r2SCAN meta-GGA run on CsLiBaPbO4 [Cmc21] finished: volume = 18.9 Å³ per atom
rev-vdW-DF2 run on potassium barium fluoride (KBa3F6) [P-3m1], spin polarisation off finished: volume = 25.5 Å³ per atom
r2SCAN+rVV10 run on molybdenum ditelluride [Pmn21] finished: volume = 26.1 Å³ per atom; vs measured: MoTe2 (P63/mmc): volume 24.96 Å³/atom (diffraction)
r2SCAN meta-GGA run on indium triphosphide [R-3m] finished: volume = 20.4 Å³ per atom; vs measured: volume 19.79 Å³/atom (diffraction)
r2SCAN+rVV10 run on silver scandium sulfide (AgScS2) [P3m1] finished: volume = 20.6 Å³ per atom
r2SCAN meta-GGA run on Na-Li-Cu compound Na3Li4Cu18 [P4/mmm] finished: volume = 15.2 Å³ per atom
r2SCAN+rVV10 run on NiAs-type barium oxide finished: volume = 20.8 Å³ per atom
r2SCAN+rVV10 run on Y4Nb3O12(AsO4) [P2] finished: volume = 12.1 Å³ per atom
r2SCAN+rVV10 run on scandium cadmium nitride (Sc3CdN) [Pm-3m] finished: volume = 17.5 Å³ per atom
r2SCAN+rVV10 run on Mo2Sn9S4 [P-3m1] finished: volume = 23.4 Å³ per atom
r2SCAN+rVV10 run on CsAgBrCl [P4/nmm] finished: volume = 33.1 Å³ per atom
r2SCAN meta-GGA run on PbHg2F6 [Immm] finished: volume = 15.1 Å³ per atom
r2SCAN meta-GGA run on Nd2TiS5 [Pbam] finished: volume = 21.2 Å³ per atom
r2SCAN+rVV10 run on rubidium hafnium selenide (RbHf2Se6) [Immm] finished: volume = 25.2 Å³ per atom
r2SCAN+rVV10 run on CsGeF3 [R3m] finished: volume = 20.3 Å³ per atom
r2SCAN meta-GGA run on CaB3O5F [P21] finished: volume = 11.2 Å³ per atom
r2SCAN+rVV10 run on CsAu2Zn2 [I4/mmm] finished: volume = 23.9 Å³ per atom
r2SCAN meta-GGA run on Li2ZnSi [P63/mmc] finished: volume = 15.9 Å³ per atom; vs measured: Li2ZnSi (P-3m1): volume 16.06 Å³/atom (diffraction)
r2SCAN+rVV10 run on Sr3Hg6Cd5Te2 [R-3m] finished: volume = 27.2 Å³ per atom
r2SCAN+rVV10 run on NaSi2P5 [C2/m] finished: volume = 21.8 Å³ per atom
r2SCAN meta-GGA run on stannous fluoride [I4mm] finished: volume = 18.9 Å³ per atom; vs measured: SnF2 (P212121): volume 18.11 Å³/atom (diffraction)
r2SCAN+rVV10 run on Li-Mg-Pt compound Li2Mg2Pt [R-3m] finished: volume = 16.7 Å³ per atom
r2SCAN meta-GGA run on lanthanum silver niobium oxide (LaAgNb4O12) [P2] finished: volume = 13.5 Å³ per atom
r2SCAN+rVV10 run on RbPb3O3F3 [R3] finished: volume = 18.5 Å³ per atom
r2SCAN meta-GGA run on MgBC [P-6m2] finished: volume = 8.7 Å³ per atom
r2SCAN+rVV10 run on Bi2IBr [C2/m] finished: volume = 37.9 Å³ per atom
DFT (PBEsol) run on BaAg4Sb2 [Cmmm] finished: volume = 23.8 Å³ per atom
DFT (PBEsol) run on Ra-Sr-Ca compound Ra2SrCa [F-43m] finished: volume = 54.4 Å³ per atom
HSE06+D3 run on gallium tribromide [P21/c] finished: volume = 31.4 Å³ per atom; vs measured: volume 32.76 Å³/atom (diffraction)
r2SCAN+D4 run on germanium monosulfide [Cmcm] finished: volume = 24.2 Å³ per atom; vs measured: GeS (Pnma): volume 20.48 Å³/atom (diffraction)
r2SCAN meta-GGA run on W4Ir [I4/m] finished: volume = 15.7 Å³ per atom
r2SCAN meta-GGA run on lithium cobalt aluminum oxide (Li4CoAl3O8) [R-3m] finished: volume = 8.0 Å³ per atom